{"compound": "ThCu4Al8", "space_group": "I4/mmm", "system": "(211) facet", "method": "r²SCAN", "surface energy [J/m²]": 1.29}
{"compound": "Sr2GeO4", "space_group": "Pna2_1", "system": "sodium interstitial defect", "method": "the study of a defect (r2SCAN, against HSE06's band edges)", "defect's formation energy in mid-gap, under the growth that favours it [eV]": 0.52, "interstitial's formation energy in mid-gap, from its element [eV]": -0.04}
{"compound": "Ca3CuAg", "space_group": "P2_1/m", "system": "neutral copper vacancy", "method": "r2SCAN+rVV10", "change of the net moment by a vacancy [μB]": 0.00}
{"compound": "cubic perovskite RbGeI3", "method": "r2SCAN+rVV10", "energy of formation [eV per atom]": -0.85}
{"compound": "RbAu3Se2", "space_group": "P-3m1", "measured": "volume 28.17 Å³/atom (diffraction)", "method": "r2SCAN+rVV10", "volume [Å³ per atom]": 27.8}
{"compound": "Zr4N3", "space_group": "C2/m", "method": "PBEsol", "mean surface energy of the equilibrium shape [J/m²]": 1.77, "share of the equilibrium shape on its main form of face [%]": 63.2, "flatness of the equilibrium shape": 1.03, "elongation of the equilibrium shape": 1.01, "sphericity of the equilibrium shape": 0.83, "formation energy of a 5 nm particle [eV per atom]": -1.502}
{"compound": "Pd15Sb", "space_group": "P4/mmm", "method": "r²SCAN", "remark": "the magnetic order is undecided", "largest atomic moment [μB]": 0.28, "magnetisation [T]": 0.13, "size of the spin polarisation at Fermi level [%]": 43, "lead of parallel spins over the best other order [meV per magnetic atom]": 1}
{"compound": "NiGe", "space_group": "Pm-3m", "method": "r²SCAN", "energy of formation [eV per atom]": 0.04}
{"compound": "Nb4AlC2", "space_group": "P63/mmc", "system": "(0001) surface", "method": "the study of adsorption in HSE06 (starting from r2SCAN's structures)", "adsorption energy of H by HSE06 [eV]": -1.37, "adsorption energy of Cl by HSE06 [eV]": -2.79, "adsorption energy of H less that of Cl by HSE06 [eV]": 1.42}
{"compound": "VOBr", "space_group": "Pmmn", "system": "scheme: MBD-FI, parts: layers", "method": "HSE06+MBD-FI (on r2SCAN+U+rVV10's structures)", "exfoliation energy in HSE06+MBD-FI [meV/Å²]": 11.0}
{"compound": "RbAgO", "space_group": "I4/mmm", "method": "HSE06", "calculated band gap [eV]": 2.85}
{"compound": "Cr2B", "space_group": "I4/mcm", "system": "(211) surface", "method": "the study of adsorption in HSE06+D4 (starting from r2SCAN's structures)", "adsorption energy of H by HSE06+D4 [eV]": -1.28, "adsorption energy of N by HSE06+D4 [eV]": -2.40, "adsorption energy of H less that of N by HSE06+D4 [eV]": 1.12}
{"compound": "PmCl3", "space_group": "P6_3/mmc", "method": "r2SCAN+rVV10", "remark": "4f moments left out", "net moment [μB per atom]": 0.00}
{"compound": "Pd2CuIn", "space_group": "I4/mmm", "system": "(101) facet", "method": "r²SCAN", "surface energy [J/m²]": 1.53}
{"compound": "Hf9W4Se", "space_group": "P6_3/mmc", "method": "r²SCAN", "density [g/cm³]": 14.13, "energy above competing phases [meV/atom]": 6, "cohesive energy [eV/atom]": 6.81, "states at Fermi level [per eV per atom]": 0.73}
{"compound": "Mn3Ir5", "space_group": "Cmmm", "system": "neutral iridium vacancy, Ir-rich", "method": "r²SCAN", "defect formation energy [eV]": 1.80}